Calculated properties

## chalcopyrite MgSnAs<sub>2</sub> (I-42d)
r²SCAN results
formation energy per atom: -0.41 eV per atom

## V<sub>2</sub>Si (I4/mcm)
r²SCAN results
average formation energy E<sub>f</sub> for a vacancy set: 2.40 eV

## Sr<sub>2</sub>GaSbO<sub>6</sub> (I4/m)
an optimally tuned hybrid (PBE-based, with a spin-orbit correction) results
computed smallest vertical gap minus fundamental gap at the optimally tuned hybrid level: 0.00 eV

## Zr2Ir3Si5 (Ibam), (010) surface
r²SCAN results
γ<sub>surf</sub>: 1.68 J m-2

## InSe (P-3m1), neutral missing Se atom, Se-rich growth conditions
r2SCAN+rVV10 results
energy of formation: 2.69 eV

## Sr3Sc2O6 (I4/mmm)
HSE results
computed minimum direct band gap: 4.04 eV
computed E<sub>g</sub> (with SOC): 4.04 eV

## Mn<sub>6</sub>AuAs<sub>7</sub>O<sub>24</sub> (P2<sub>1</sub>/m)
r2SCAN+U results
bulk modulus K: 79 GPa

## Sc<sub>7</sub>InCr<sub>8</sub>Te<sub>8</sub>O<sub>48</sub> (P-1)
r2SCAN+U results
elastic shear modulus: 96 GPa
elastic modulus: 243 GPa

## Hf<sub>2</sub>Be<sub>2</sub>Tl(111) surface (P4/mbm)
r²SCAN results
γ<sub>surf</sub>: 2.11 J m-2

## ZrGe (P2<sub>1</sub>3)
r²SCAN results
computed E<sub>gap</sub>: 0.00 eV
measured: ZrGe (Pnma): band gap 0 eV (metallic, no gap)

## Zr<sub>6</sub>FeAl<sub>2</sub> (P-62m)
GGA-PBEsol results
volume: 19.5 Å³/atom
measured: volume 20.29 Å³/atom (diffraction)

## Ba<sub>3</sub>Ca<sub>2</sub>Si<sub>2</sub>N<sub>6</sub> (C2/c)
derived from a search for surface states (r2SCAN) results
surface-to-bulk band gap ratio (semilocal DFT): 50 %

## Mg2Rh3Si (Cmmm), (110) surface
r²SCAN results
γ<sub>surf</sub>: 2.00 J m-2

## Cu<sub>2</sub>InAlSe<sub>4</sub> (I-4)
HSE results
volume: 23.4 Å³/atom

## MgIn<sub>2</sub>SnN<sub>4</sub> (I-42m)
r²SCAN results
optical dielectric constant calculated with r2SCAN: 7.05

## MnPd<sub>5</sub>(11-20) surface (P-62m)
r²SCAN results
γ<sub>surf</sub>: 1.57 J m-2

## SmFe2Al (No. 51)
r²SCAN results
formation energy per atom: -0.21 eV per atom

## La<sub>2</sub>TaNb(PO<sub>4</sub>)<sub>4</sub>(SO<sub>4</sub>)<sub>2</sub> (P1)
HSE results
formation energy per atom: -2.48 eV per atom

## Th<sub>2</sub>AsON (P3m1)
HSE results
HSE06 minimum same-k energy spacing from the lowest conduction band to the next near the conduction band minimum (up to 5 eV): 1.62 eV

## Tl2SiSe3 (P-1), (01-1) surface
r²SCAN results
γ<sub>surf</sub>: 0.10 J m-2

## Mg2ScCr3S8 (R-3m)
r²SCAN results
bulk modulus K: 83 GPa

## PbCu<sub>2</sub>O<sub>2</sub> (C2/c)
HSE results
computed minimum direct band gap: 1.72 eV
computed E<sub>g</sub> (with SOC): 1.47 eV
measured: band gap 1.7 eV (powder, optical measurement)

## LaRh<sub>3</sub>Cu<sub>2</sub> (P6/mmm)
r2SCAN+rVV10 results
remark: the magnetic order is undecided
max. atomic moment: 0.24 Bohr magnetons
μ_0M_s: 0.00 T
magnitude of the spin polarization at the Fermi level: 0.00 %
energy advantage of parallel spin alignment over the best alternative arrangement: -1 meV per magnetic atom

## Zr5Si4 (Pnma), (120) surface
r²SCAN results
γ<sub>surf</sub>: 1.91 J m-2